{"compound": "InOBr", "space_group": "Pmmn", "method": "vdW-DF-cx", "formation enthalpy [eV atom⁻¹]": -1.30}
{"compound": "rock-salt scandium antimonide", "space_group": "No. 225", "method": "BEEF-vdW", "formation enthalpy [eV atom⁻¹]": -0.90, "observed": "formation enthalpy = -224 kJ/mol (298 K, direct synthesis calorimetry)"}
{"compound": "B1 Ga2 Ir2", "space_group": "No. 71", "method": "r2SCAN", "formation enthalpy [eV atom⁻¹]": -0.32}
{"compound": "Cl6 Rb2 Sb1", "space_group": "No. 123", "method": "HSE06", "formation enthalpy [eV atom⁻¹]": -1.43}
{"compound": "Er1 H4 Tb1", "space_group": "No. 123", "method": "r2SCAN", "formation enthalpy [eV atom⁻¹]": -0.80}
{"compound": "Hf1 P1 S1", "space_group": "No. 129", "method": "r2SCAN", "formation enthalpy [eV atom⁻¹]": -1.29}
{"compound": "rubidium calcium hydride", "space_group": "No. 221", "method": "r2SCAN", "formation enthalpy [eV atom⁻¹]": -0.50}
{"compound": "Cu2 S4 Sc1 Tm1", "space_group": "No. 10", "method": "r2SCAN", "formation enthalpy [eV atom⁻¹]": -1.53}